Calculated properties

When CuTi15O32 [C2/m] is calculated with r2SCANh, the density is 4.35 g/cm³ and the energy above competing phases is 57 meV/atom.
When the (110) face of NiCuBe2 [Fm-3m] is calculated with the study of adsorption in HSE06+D4 (starting from r2SCAN's structures), the adsorption energy of H by HSE06+D4 is -0.75 eV, the adsorption energy of CH3 by HSE06+D4 is 0.17 eV and the adsorption energy of H less that of CH3 by HSE06+D4 is -0.91 eV.
We ran r²SCAN on NaLa3GeS3 [I4132] and found that its formation energy is -1.93 eV/atom.
When RbWO3 [Fd-3m] is calculated with r2SCAN+rVV10, the magnetic moment is 0.20 μB/atom.
We ran HSE06 on molybdic anhydride (MoO3) [I41/a] and found that its theoretical least direct gap is 2.65 eV. In experiments on MoO3 (orthorhombic alpha-MoO3, Pnma), the smallest direct gap is 3.2 eV (nanostructure, diffuse reflectance spectroscopy).
We ran r²SCAN on the (10-10) face of PtSn4 [P3121] and found that its surface energy is 0.52 J/m2.
When YNi4Zn [Cmmm] is calculated with r²SCAN, the density is 7.86 g/cm³, the energy above competing phases is -7 meV/atom, the cohesive energy is 4.39 eV/atom and the states at Fermi level is 0.68 per eV per atom.
We ran the study of adsorption in HSE06 (starting from r2SCAN's structures) on the (010) face of zinc molybdenum oxide (ZnMoO4) [P2/c] (slab: large) and found that its adsorption energy of OH by HSE06 is 2.50 eV.
We ran HSE06 on ordered K6Mg0.75Hg0.25I8 [Pm-3m] and found that its theoretical band gap is 2.97 eV.
We ran r²SCAN on the (010) surface of LaBiAl2O6 [Cmc21] and found that its surface energy is 1.33 J/m2.
When ZnIn2Ga4SnN8 [P-4] is calculated with r²SCAN, the shear modulus is 82 GPa and the Young's modulus is 211 GPa.
We ran HSE06 on V12O13 [P-1] and found that its density is 5.40 g/cm³ and its energy above competing phases is 20 meV/atom.
We ran r²SCAN on erbium oxyselenide (Er2O2Se) [P-3m1] and found that its density is 8.91 g/cm³ and its energy above competing phases is -87 meV/atom.
When the (201) face of ordered RbCuTe0.5S0.5 [P21/m] is calculated with r²SCAN, the surface energy is 0.18 J/m2.
When NaYb2HfTa7C9 [R3m] (no spin) is calculated with r²SCAN, the formation energy is -0.63 eV/atom.
We ran the RPA on the rivals' mixture (on r2SCAN's orbitals) on TiCuAg2 [P4/nmm] and found that its energy above the rivals' mixture by the RPA is 23 meV per atom.
We ran r²SCAN on the (010) face of La2MnHfO6 [P21/c] (remark: on (010), next to La and O) and found that its barrier to splitting gaseous H2 in r2SCAN is 0.38 eV and its transition-state energy for splitting H2 in r2SCAN is 0.38 eV.
When the (114) face of Sc5Hf2Ta3Os10 [I4/mmm] is calculated with PBEsol, the surface energy is 3.21 J/m2.
We ran r2SCAN+rVV10 on SrLu2Hf4S12 [C2/m] (element: S) and found that its energy of a vacancy of S in a face is 4.53 eV.
When Zn16TlGe8Si8As31 [P1] is calculated with r2SCANh, the theoretical band gap is 0.56 eV.
When CsCl-type potassium iodide is calculated with r2SCAN+rVV10, the formation energy is -1.65 eV/atom. Experimentally, KI (Fm-3m) has a formation enthalpy of -327.7 kJ/mol (298 K, thermochemical tables).
When CsAl5Sb4Te2 [I-4m2] is calculated with HSE06, the theoretical band gap is 1.73 eV.
When a neutral V_N center in LiNi15Th16N32 [I4/m] is calculated with r²SCAN, the change of the net moment by a vacancy is 0.00 μB.
When Sr2Pd3H9 [P4/mmm] is calculated with r²SCAN, the volume is 10.8 Å³/atom.
When wurtzite cadmium monoxide [P63mc] is calculated with r²SCAN, the shear modulus is 15 GPa and the Young's modulus is 44 GPa.
When MgAl2HfN4 [R-3m] is calculated with HSE06, the theoretical band gap is 2.90 eV.
When Ni6P2S [P-62m] is calculated with r2SCAN+rVV10, the magnetic moment is 0.00 μB/atom.
When Zr16Ge16Sb5As2Te9 [P2] is calculated with r²SCAN, the volume is 21.3 Å³/atom.
We ran r²SCAN on Ga7TcSi8O28 [P1] and found that its volume is 10.9 Å³/atom.
We ran r²SCAN on Li3Y7Ge2S8 [P1] and found that its shear modulus is 40 GPa and its Young's modulus is 98 GPa.
We ran r2SCAN+rVV10 on LiCu2TaS4 [P-42m] and found that its shear modulus is 16 GPa and its Young's modulus is 40 GPa.
We ran r²SCAN on AlTaO4 [C2/m] (remark: without LO-TO splitting) and found that its highest zone-center phonon is 954 cm-1.